DFT results

According to GGA-PBEsol, U2Ir2Sn (space group P4/mbm) has a density of states within about 0.2 eV of the Fermi energy of 2.059 states/eV per atom, a spin polarisation near the Fermi level of 64.04 % and a maximum spin magnetic moment on a single atom of 0.867 μ_B.
At the v2-sregTM level, the (110) surface of Mg2Y6C (space group #12) (t_film = 11.4 Å) shows a WF of 3.84 eV.
According to rVV10, a neutral cadmium vacancy defect in PbCdSTe (space group #25) (32 atoms per supercell) (remark: doubtful: a reported test of magnetic order or of stability may not show what is said of it) has a calculated widest band gap in the vicinity of the Fermi level of 0.325 eV and a calculated occupied-unoccupied gap of 0.325 eV.
At the BEEF-vdW level, La3Ag2NiSn3 (space group P-62m) shows a ΔH_f of -0.55 eV per atom.
According to GGA-PBEsol, the (10-10) surface of SrAu4CuGa2 (space group #166) (t_film = 6.3 Å) has a density of states within about 0.2 eV of the Fermi energy of 0.431 states/eV per atom.
At the r2SCAN+SOC level, a neutral Zn vacancy (site 2 of 4) in SrCa3Zn8 (space group Cm) (36-atom cell) shows a density of states within about 0.4 eV of the Fermi energy of 0.513 states/eV per atom.
At the GGA-PBEsol level, antimony at the indium position in Pd3In (space group #221) (1 out of 8) shows a density of states within about 0.4 eV of the Fermi energy of 0.705 states/eV per atom.
At the GGA-PBEsol level, a (100) film of TiCo2Al2 (approx. thickness 11 Å, Ru instead of the outermost Al) shows a density of states within about 0.2 eV of the Fermi energy of 1.034 states/eV per atom, a spin polarisation near the Fermi level of -11.66 % and a maximum spin magnetic moment on a single atom of 1.336 μ_B.
At the r2SCAN+D3(BJ) level, Nb2V2S5Te3 (space group #6) shows an average bond length from Nb to its 3 closest atoms of 2.438 Å.
According to HSE, ScWCr4 (space group #216) has a bulk modulus B_0 of 244 GPa.
At the r2SCAN+SOC level, the (10-10) surface of Mg3RhAl3Si2 (space group #189) (t_film = 11.6 Å) shows a density of states within about 0.2 eV of the Fermi energy of 0.316 states/eV per atom.
At the r²SCAN level, Cu substituting for Ag in hcp Ag (space group P63/mmc) (1 in 36) shows an energy of substitution of 0.43 eV.
At the r2SCAN+D3(BJ)-ATM level, beryllium at the aluminum position (site 3 of 4) in Al4PAs3 (space group #31) (1 out of 16) (remark: doubtful: it includes the strain energy of another functional's geometry) shows an energy of substitution of 1.78 eV.
According to HSE12, Sc7CoBr12 (space group R-3) has a calculated widest band gap in the vicinity of the Fermi level of 2.021 eV and a calculated occupied-unoccupied gap of 1.129 eV.
At the HSE level, a neutral Ag-on-Rb antisite in RbAg3Se2 (space group C2/m) (36-atom cell) shows a calculated widest band gap in the vicinity of the Fermi level of 0.641 eV and a calculated occupied-unoccupied gap of 0.641 eV.
At the rMS-RPBEl level, indium at the vanadium position in Fr2VBr6 (space group #225) (1 out of 4) (remark: doubtful: the cells may be in different spin or electronic states, so their differences needn't come from the stated change) shows a density of states within about 0.4 eV of the Fermi energy of 0.511 states/eV per atom and a spin polarisation near the Fermi level of 30.47 %.
At the SCAN0 level, tin at the aluminum position in CuAlBr4 (space group #112) (1 out of 4) shows a calculated widest band gap in the vicinity of the Fermi level of 2.877 eV and a calculated occupied-unoccupied gap of 0.000 eV. In experiments on undoped CuAlBr4 (P-42c), the optical gap is 4.39 eV (powder, diffuse reflectance onset).
According to r²SCAN, SrMg2F6 (space group #162) (remark: doubtful) has a hole effective mass (harmonic mean over directions) of 5.847 m_e.
According to HSE, a neutral Sn vacancy (site 7 of 7) in Sn7Ge4Si (space group P3m1) (36-atom cell, from the pure elements) (remark: doubtful: it includes the strain energy of another functional's geometry) has a ΔE_f of 3.14 eV.
According to GGA-PBEsol, the (001) surface of Au4Si (space group #20) (t_film = 7.8 Å) has a WF of 4.99 eV.
According to LDA, a (0001) film of Ir4Co (parent-cubic {111} orientation, thickness of about 11 Å, with replacement of the outermost iridium by ruthenium) has a magnetic moment per atom of 0.25 μ_B/atom.
According to HSEsol+SOC, a (10-10) film of AuGa (about 10 Å thick, with Pb for the outermost Ga) (remark: doubtful) has a WF of 4.04 eV.
According to r2SCAN+D3(BJ)-ATM, neutral antisite vanadium on the silicon sublattice in Sr3VSi2O8 (space group #164) (vs. pure elements, 42 atoms/cell) (remark: doubtful: the run may have ended in a false, metastable or unconverged electronic or spin state) has a ΔE_f of 2.19 eV.
At the LDA level, the (11-20) surface of AuInSn2 (space group #160) (t_film = 8.7 Å) shows a WF of 4.10 eV.
At the r²SCAN level, a neutral zirconium vacancy defect in ZrPd2Si2 (space group #36) (vs. pure elements, 30 atoms/cell) shows a ΔE_f of 3.34 eV.
According to vdW-DF-C09, Ru substituting for Cu in CuBS2 (space group I-42d) (1 in 10) has a total magnetization of the cell of 1 μ_B and a maximum spin magnetic moment on a single atom of 0.615 μ_B.
According to r2SCAN+SOC, Zr5C3N2 (space group R-3m) has a density of states within about 0.4 eV of the Fermi energy of 0.219 states/eV per atom.
At the HSE12s level, a (001) film of Ti5Ru6As (≈13-Å-thick layer with the outermost Ti substituted by Mn, indices in the ordered crystal's lattice basis) shows a calculated band gap of 0.00 eV.
At the r2SCAN+rVV10 level, a neutral Ge vacancy in Y2Co3Ge (space group P63/mmc) (36-atom cell, from the pure elements) (remark: doubtful: the cells may be in different spin or electronic states, so their differences needn't come from the stated change) shows a ΔE_f of 1.31 eV.
At the LDA level, molybdenum at the titanium position (site 2 of 4) in Ti7CuAl6 (space group #10) (1 out of 14) shows a density of states within about 0.4 eV of the Fermi energy of 0.889 states/eV per atom.
According to optPBE-vdW, a neutral cobalt vacancy defect in TiRhCo4 (space group #216) (24 atoms per supercell) (remark: doubtful) has a density of states within about 0.4 eV of the Fermi energy of 1.293 states/eV per atom, a spin polarisation near the Fermi level of -56.10 %, a total magnetization of the cell of 22.34 μ_B and a maximum spin magnetic moment on a single atom of 1.558 μ_B.
According to HSE06+D3(BJ), a sheet of WMo4S10 (space group Cm) (1 layer) has an average electron effective mass of 0.37 m_e.